| Compound | Symmetry | System | lab value | Theory | Remark | Result |
|---|---|---|---|---|---|---|
| CsCl-type ZnMn | - | in the unit cell of TaMn | - | LAK | - | net magnetic moment 1.9 μB/atom |
| LaAu | No. 63 | - | a = 3.95, b = 11.2, c = 4.78 Å (on the paper's own axes) | r2SCAN | - | density 10.06 g/cm³; mean distance to the nearest neighbour 3.155 Å; lattice constant a 3.999 Å; lattice constant b 11.54 Å; lattice constant c 4.808 Å; mean distance from the Au site to its 9 nearest neighbours 3.186 Å |
| Hf₂N₂Se | No. 71 | - | - | PBEsol | - | static dielectric constant 26 |
| PtRhAl2 | I4/mmm | - | - | PBEsol | - | formation energy -1.0 eV/atom |
| SnPbBe₂SeTe₃ | No. 6 | - | - | SevenNet-l3i5 (machine-learned potential) | - | lowest optical phonon at the zone centre (negative if imaginary) 23.87 cm⁻¹ |
| HfTa₂AlC₄ | No. 47 | - | - | PET-OMAD-S (machine-learned potential) | - | lowest optical phonon at the zone centre (negative if imaginary) 109.8 cm⁻¹ |
| ordered Ba₀.₅Ca₀.₅S | No. 194 | - | - | PBEsol | - | lowest optical phonon at the zone centre (negative if imaginary) 61.06 cm⁻¹; mean electronic relative permittivity 5.257; long-wavelength refractive index (mean over directions) 2.293; birefringence (extraordinary less ordinary index) 0.105 |
| RuCuAl | No. 129 | - | - | SCAN | - | density of states within about 0.2 eV of the Fermi level 0.688 states/eV per atom |
| HfMoP | No. 189 | - | - | HSE06 | - | computed band gap 0.0 eV |
| Sn₃Si₂Ge | No. 44 | -1.5% (001) biaxial strain | - | r2SCAN | - | lowest optical phonon at the zone centre (negative if imaginary) 62.85 cm⁻¹ |
| magnetite (triiron tetraoxide) | No. 227 | +3% [001] uniaxial strain | unstrained Fe3O4 (cubic, Fd-3m): density 5180 kg/m³ (293 K) | r2SCAN | - | density 5.060 g/cm³; mean distance to the nearest neighbour 1.964 Å; shortest distance from Fe to its first shell of neighbours 1.929 Å; longest distance from Fe to its first shell of neighbours 2.093 Å; mean transverse strain -1.107 % |
| RuRh₃ | No. 187 | - | - | SevenNet-0 (machine-learned potential) | - | formation energy 0.0 eV/atom |
| RhCuGa2 | I-4m2 | - | - | PET-OMat-S (machine-learned potential) | - | formation energy -0.4 eV/atom |
| NaLaS2 | R-3m | - | - | PET-OMat-S (machine-learned potential) | - | volume 26 Å³/atom |
| Ti₃Mo₅ | No. 115 | - | - | PET-OMAD-S (machine-learned potential) | - | bulk modulus 193 GPa |
| BaB₂HfO₆ | No. 148 | +2% strain along the [112̄0] axis, no transverse cell relaxation | - | PBEsol | - | energy relative to the unstrained cell 3.834 meV/atom; uniaxial stress, positive in tension 4.709 GPa |
| Mg₃STe₂ | No. 44 | - | - | r2SCAN+rVV10 | - | hole mass (harmonic mean over directions) 0.697 m_e |
| BiTaS₄ | No. 88 | - | - | r2SCAN+D3(BJ)-ATM | - | volume 24 Å³/atom |
| ordered Mg₀.₅Hg₀.₅Se₀.₇₅Te₀.₂₅ | No. 156 | (0001) in-plane biaxial strain of +2%, no out-of-plane cell relaxation | - | r2SCAN | - | energy relative to the unstrained cell 7.422 meV/atom; mean in-plane stress, positive in tension 1.919 GPa |
| LiScSe₂ | No. 164 | - | - | PBEsol | without LO-TO splitting | highest zone-center phonon frequency 373 cm-1 |
| K2GeSnBi2 | P3m1 | - | - | PBEsol | - | bulk modulus 23 GPa |
| AgAl3As2Te2 | P-4m2 | +1.6% biaxial strain in the (100) plane | - | r2SCAN | without LO-TO splitting | highest zone-center phonon frequency 372 cm-1 |
| TiRhPdCu | No. 47 | - | - | SCAN+rVV10 | - | density of states within about 0.2 eV of the Fermi level 0.200 states/eV per atom; mean Fermi velocity 3.882 10⁵ m/s |
| aluminium thiophosphate | No. 82 | - | - | PET-OMAD-S (machine-learned potential) | without LO-TO splitting | highest zone-center phonon frequency 538 cm-1 |
| ordered Ba₀.₂₅Sr₀.₂₅Ca₀.₅N₂ | No. 3 | - | - | r2SCAN+D4 | - | density of states within about 0.4 eV of the Fermi level 0.461 states/eV per atom |
| ordered Hg₀.₈Zn₀.₂S₀.₆Se₀.₄ | No. 160 | - | - | Stillinger-Weber (force field) | - | shear modulus (Hill average) 24.61 GPa; Young's modulus (Hill average) 65.66 GPa; elastic constant C11 102.6 GPa; elastic constant C12 49.88 GPa; elastic constant C13 46.05 GPa; elastic constant C33 105.2 GPa |
| ordered Mg₀.₅Cd₀.₂₅Zn₀.₂₅Se | No. 8 | -1.6% (001) biaxial strain | - | DD-r2SCANH | - | computed band gap 3.2 eV |
| ordered Mg₀.₂₅Hg₀.₇₅S₀.₅Te₀.₅ | No. 160 | +2% (0001) biaxial strain | - | vdW-DF2 | - | lowest optical phonon at the zone centre (negative if imaginary) 16.43 cm⁻¹ |
| Cu2Co2PtNi | P4/mmm | +0.5% biaxial strain in the (001) plane | - | PBEsol | - | net magnetic moment 0.7 μB/atom |
| Y₆In₂GaP₃ | No. 12 | - | - | PBEsol | - | volume 25 Å³/atom |
| Zn4SSe2Te | Amm2 | - | - | Stillinger-Weber (force field) | - | shear modulus (Hill average) 34.15 GPa; Young's modulus (Hill average) 89.63 GPa; highest zone-centre vibration of the computed cell 413.4 cm⁻¹; Poisson's ratio (Hill average) 0.312; longitudinal speed of sound in a polycrystal 4.955 km/s; transverse speed of sound in a polycrystal 2.589 km/s |
| BeC2 | P42/mnm | - | - | vdW-DF3-opt1 | - | computed band gap 1.5 eV |